Simulation summary

- AlInO3(11-20) surface (#161), 10.4 Å thick: PBE electron affinity (EA) 4.86 eV
- PbS (P63mc), (10-10) surface, 3.6 Å film: HSE06 electron affinity (EA) 3.16 eV; vs measured: PbS (Fm-3m): electron affinity 4.6 eV (300 K)
- gallium mononitride(10-10) surface, 8.3 Å thick: HSE06@PBE electron affinity (EA) 3.71 eV; vs measured: electron affinity 4.06 eV ((10-10) face, scanning tunnelling spectroscopy in vacuum)
- GaAsP2Se6 (#146), isolated sheet, 2 ML: rVV10 electron affinity (EA) 4.53 eV
- ordered KCl0.5Br0.5(11-20) surface (#166), 6.6 Å thick: PBE electron affinity (EA) 1.69 eV
- SnSb2S2Te2 (#160), isolated sheet, layer number N = 1: rev-vdW-DF2 (remark: doubtful) electron affinity (EA) 4.92 eV
- CaZrS3 (Pnma), (010) surface, 5.5 Å film: HSE06@PBE electron affinity (EA) 3.80 eV
- In3PAsSb, (100) thin film, t_film ≈ 9 Å, surface ∥ parent {100}_tet, Bi replacing the outermost As: SCAN electron affinity (EA) 4.04 eV
- Pb4GeSeTe4(11-20) surface (#160), 4.4 Å thick: PBEsol electron affinity (EA) 3.74 eV
- orthorhombic germanium(II) sulfide, isolated sheet, 3 ML: rev-vdW-DF2 electron affinity (EA) 3.76 eV; vs measured: GeS (Pnma): electron affinity 4.11 eV (photoemission ionisation energy minus band gap)
- ordered Ga0.5Al0.5As, (11-20) thin film, t_film ≈ 8 Å, surface ∥ parent {110}_cubic, outermost As → Sb: HSE06@PBE electron affinity (EA) 3.82 eV
- LiNbO3-type ZnSnO3 (R3c), (11-20) surface, 8.0 Å film: PBE electron affinity (EA) 6.00 eV